At the r2SCAN+SOC level, HgZn7S6Te2 (P3m1, No. 156) ((0001) plane strained biaxially by +2%) shows a calculated direct band gap of 0.284 eV. According to DFT (PBEsol), Sc3Ga (I4/mmm, No. 139) has a lowest ω_opt(Γ) (< 0 if imaginary) of 68.06 cm^-1. According to DFT-LDA, Ba2SrSnO (P4/mmm, No. 123) has an E_f of -1.63 eV per atom. At the r2SCAN meta-GGA level, Ba2BiSbO2Te3 (Cm, No. 8) shows an E_f of -1.55 eV per atom. According to DFT-LDA, HfMoS3Te (P3m1, No. 156) (at 1 GPa) has an average DOS within approximately ±0.2 eV of the Fermi level of 0.655 states/eV per atom. At the r2SCAN+SOC level, Ca4Pd4ZnHg (C2/m, No. 12) shows a calculated band gap of 0.00 eV. At the r2SCAN meta-GGA level, hexagonal diamond Si (P63/mmc, No. 194) ([0001] axis strained uniaxially by -1%) (remark: without LO-TO splitting) shows a highest Γ-point phonon frequency of 520 cm^-1. In the lab, unstrained Si (4-layer polytype, P63/mmc) shows a highest zone-centre phonon of 516 cm⁻¹ (powder, Raman at room temperature). According to r2SCAN meta-GGA, KScGeBr3Cl3 (P1, No. 1) (remark: doubtful: two programs disagree under PBEsol) has a lattice constant c of 6.922 Å. According to HSE06 hybrid DFT, HfTiSi2C4 (P3m1, No. 156) has a calculated band gap of 1.78 eV. At the HSE06 hybrid DFT level, Cs2Li3At5 (C2/m) shows a lowest ω_opt(Γ) (< 0 if imaginary) of 18.68 cm^-1. At the optB88-vdW level, rock-salt CaSe ([111] axis strained uniaxially by +1.5%) shows an energy relative to the unstrained structure of 1.371 meV/atom and a uniaxial stress σ (positive in tension) of 1.106 GPa. At the r2SCAN meta-GGA level, baddeleyite-type TaNO ((010) plane strained biaxially by +1.6%) shows a lattice constant a of 5.052 Å, a b of 4.982 Å, a lattice constant c of 5.270 Å, a crystal density of 10.72 g/cm^3, an average nearest-neighbor distance of 2.021 Å and a minimum distance from O to its nearest neighbors of 2.005 Å. In experiments on TaNO (baddeleyite (monoclinic), P21/c), a = 4.967, b = 5.035, c = 5.183 Å (300 K, powder XRD, on the paper's own axes). According to PET-MAD-S 1.6 (machine-learned potential), In2Ga3NAs4 (R3m, No. 160) has a C44 of 31.77 GPa, a Poisson's ratio (Voigt–Reuss–Hill average) of 0.270, a Vickers hardness predicted by an empirical model of 5.626 GPa, a polycrystalline longitudinal sound velocity of 4.593 km s⁻¹, a S-wave velocity of the polycrystalline material of 2.578 km s⁻¹ and an elastic Debye temperature θD of 303.5 K. At the MS1 level, Ni4Au (R-3m, No. 166) (at 6 GPa) shows an average DOS within approximately ±0.2 eV of the Fermi level of 1.067 states/eV per atom, a near-EF spin polarization of -72.06 % and a largest local magnetic moment (spin contribution) of 0.826 μ_B. At the DFT (PBEsol) level, Cs2HSeI (P21/m) shows a lowest ω_opt(Γ) (< 0 if imaginary) of 19.31 cm^-1, a direction-averaged optical dielectric constant of 3.026 and an orientationally averaged refractive index in the long-wavelength limit of 1.740. According to DFT (PBEsol), V4In3 (P6/mmm) (on the lattice of Ti4In3) (remark: doubtful: the pseudopotential, basis or grid may have caused an error) has an average nearest-neighbor distance of 2.537 Å.